{"compound": "CuFeLa2N", "space_group": "P4/mmm, No. 123", "method": "r2SCAN", "permittivity at 633 nm (ε1)": 0.87, "permittivity at 633 nm (ε2)": 14}
{"compound": "SnVZr", "space_group": "I4/mmm, No. 139", "method": "r2SCAN", "quadrupole coupling size (V) [MHz]": 0.653, "highest NQR line (V) [MHz]": 0.140, "field gradient Vzz (Sn) [×10²¹ V/m²]": -0.17, "field gradient's asymmetry (Sn)": 0.00}
{"compound": "VKO3", "space_group": "Pbcm, No. 57", "method": "r2SCAN", "volume [Å³/atom]": 15.7, "measured": "volume 15.87 Å³/atom (diffraction)"}
{"compound": "AuBiF6", "space_group": "P4_12_12, No. 92", "method": "r2SCAN shifted to the HSE06 gap", "refractive index at long wavelengths": 1.74, "electronic permittivity": 3.04, "refractive index at 589 nm": 1.79, "birefringence at long wavelengths": 0.087, "birefringence at 589 nm": 0.109, "Abbe number": 21}
{"compound": "Mo2YRbO8", "space_group": "P-3m1, No. 164", "method": "r2SCAN", "formation energy [eV/atom]": -2.61}
{"compound": "CmSbO4", "space_group": "P2_1/c, No. 14", "method": "r2SCAN", "net moment [μB per formula unit]": 0.00}
{"compound": "Na3Fe2Se4", "space_group": "Pnma", "method": "r2SCAN", "mean Bader basin volume (Na) [Å³]": 10.1, "mean Bader basin volume (Fe) [Å³]": 13.2, "mean Bader basin volume (Se) [Å³]": 38.7}
{"compound": "CrInSe2", "space_group": "R-3m, No. 166", "method": "r2SCAN", "nearest neighbours (Cr–Se) [Å]": 2.49, "nearest neighbours (In–Se) [Å]": 2.97}
{"compound": "Sn2Pt2ScLa", "space_group": "P-3m1, No. 164", "method": "r2SCAN", "interband ε2 (3 eV)": 10, "interband ε2 (5 eV)": 12}
{"compound": "Np3LiK2S8", "space_group": "P1, No. 1", "method": "r2SCAN+rVV10", "mean electron effective mass [m_e]": 3.40}
{"compound": "SnNiBa", "space_group": "C2/m, No. 12", "method": "r2SCAN", "nearest neighbours (Ni–Sn) [Å]": 2.52, "nearest neighbours (Ba–Ni) [Å]": 2.99}
{"compound": "ZrTi3Pd2", "space_group": "P4mm", "method": "r2SCAN", "states at the Fermi level [per eV per atom]": 0.73}
{"compound": "AgGdOSe", "space_group": "P4bm, No. 100", "method": "r2SCAN", "field gradient Vzz (Ag) [×10²¹ V/m²]": 7.29, "field gradient's asymmetry (Ag)": 0.91, "field gradient Vzz (O) [×10²¹ V/m²]": 0.48, "field gradient's asymmetry (O)": 0.03, "quadrupole coupling size (O) [MHz]": 0.299, "highest NQR line (O) [MHz]": 0.090}
{"compound": "IrNbB3", "space_group": "Cmcm, No. 63", "method": "r2SCAN", "wavelength (dip in reflectance) [nm]": 550, "reflectance (dip in reflectance) [%]": 51}
{"compound": "CaY2Al9", "space_group": "R-3m", "method": "r2SCAN", "field gradient Vzz (Ca) [×10²¹ V/m²]": 0.25, "field gradient's asymmetry (Ca)": 0.00, "quadrupole coupling size (Ca) [MHz]": 0.248, "highest NQR line (Ca) [MHz]": 0.053, "field gradient Vzz (Y) [×10²¹ V/m²]": 2.47, "field gradient's asymmetry (Y)": 0.00}
{"compound": "ScMgPdZn", "space_group": "F-43m", "method": "r2SCAN", "elastic constant (C11) [GPa]": 122, "elastic constant (C12) [GPa]": 76.8, "elastic constant (C44) [GPa]": 57.0}
{"compound": "HoIrGe", "space_group": "Pnma", "method": "r2SCAN", "volume [Å³/atom]": 18.4}
{"compound": "Pt6PdSr3B2", "space_group": "R-3m, No. 166", "method": "r2SCAN", "resistivity times mean free path along worst axis [×10⁻¹⁶ Ω m²]": 44.9}
{"compound": "HgP2", "space_group": "C2/m, No. 12", "method": "r2SCAN+rVV10", "theoretical band gap [eV]": 0.00}
{"compound": "BaCaGaGeN", "space_group": "P21/m", "method": "r2SCAN", "absorption of a small sphere in water (400 to 700 nm) [μm²/μm³]": 11, "absorption of a small sphere in water (700 to 1350 nm) [μm²/μm³]": 3.2}
{"compound": "Ni3K2S4", "space_group": "Fddd, No. 70", "method": "r2SCAN", "field gradient Vzz (K) [×10²¹ V/m²]": -1.09, "field gradient's asymmetry (K)": 0.25, "quadrupole coupling size (K) [MHz]": 1.59, "highest NQR line (K) [MHz]": 0.802, "field gradient Vzz (S) [×10²¹ V/m²]": -2.23, "field gradient's asymmetry (S)": 0.44}
{"compound": "Zn4Ni5Ta", "space_group": "P4/mmm, No. 123", "method": "r2SCAN", "nearest neighbours (Ni–Zn) [Å]": 2.48, "nearest neighbours (Ta–Ni) [Å]": 2.67}
{"compound": "CrAg3S4", "space_group": "I-42m, No. 121", "method": "r2SCAN", "net magnetic moment [μB/atom]": 0.12}
{"compound": "Ga2Ni3Sr", "space_group": "P6/mmm, No. 191", "method": "r2SCAN", "colour CIELAB (L*)": 79, "colour CIELAB (a*)": 5, "colour CIELAB (b*)": 22, "colour CIELAB (C*)": 22}
{"compound": "Sn3IrS", "space_group": "C2/c, No. 15", "method": "r2SCAN", "electrons per atom (filled shells, S 3p)": 4.6, "band centre from the valence band top (filled shells, S 3p) [eV]": -3.74}
{"compound": "Li2HfS3", "space_group": "C2/c", "method": "r2SCAN", "energy above hull [meV/atom]": 22, "cohesive energy [eV/atom]": 4.78, "density [g/cm³]": 4.55, "formation energy with spin-orbit coupling [eV/atom]": -1.715}
{"compound": "BiRhNa", "space_group": "P4/nmm, No. 129", "method": "r2SCAN", "states at the Fermi level per eV per atom of its element (Rh 4d)": 1.02, "states at the Fermi level per eV per atom of its element (Bi 6s)": 0.073, "states at the Fermi level per eV per atom of its element (Bi 6p)": 0.80}
{"compound": "C2H14Mn2N2O10P2", "space_group": "P1, No. 1", "method": "r2SCAN+U+rVV10", "electrons per atom (filled shells, N 2p)": 3.8, "band centre from the valence band top (filled shells, N 2p) [eV]": -8.16, "electrons per atom (filled shells, H 1s)": 0.5, "band centre from the valence band top (filled shells, H 1s) [eV]": -7.55, "electrons per atom (filled shells, Mn 3d)": 5.2, "band centre from the valence band top (filled shells, Mn 3d) [eV]": -2.03}
{"compound": "OsCr5", "space_group": "P4/mmm, No. 123", "method": "r2SCAN", "mean Bader basin volume (Cr) [Å³]": 11.7, "mean Bader basin volume (Os) [Å³]": 18.6}
{"compound": "Zn2InGa6", "space_group": "C2/m", "method": "r2SCAN", "colour CIELAB (L*)": 94, "colour CIELAB (a*)": 0.00, "colour CIELAB (b*)": 0.00, "colour CIELAB (C*)": 0.00}
{"compound": "SnGaInY", "space_group": "Pmmm, No. 47", "method": "r2SCAN", "unscreened plasma energy of free electrons [eV]": 6.39, "least unscreened plasma energy over polarisations [eV]": 5.90, "lowest plasmon [eV]": 13.29, "plasmonic quality −ε1/ε2 at 633 nm": 0.47, "sunlight absorbed by an opaque piece [%]": 28, "daylight through a 10 nm film [%]": 16}
{"compound": "InCo2La2", "space_group": "Pbam, No. 55", "method": "r2SCAN", "mean Bader basin volume (La) [Å³]": 23.6, "mean Bader basin volume (Co) [Å³]": 19.6, "mean Bader basin volume (In) [Å³]": 31.8}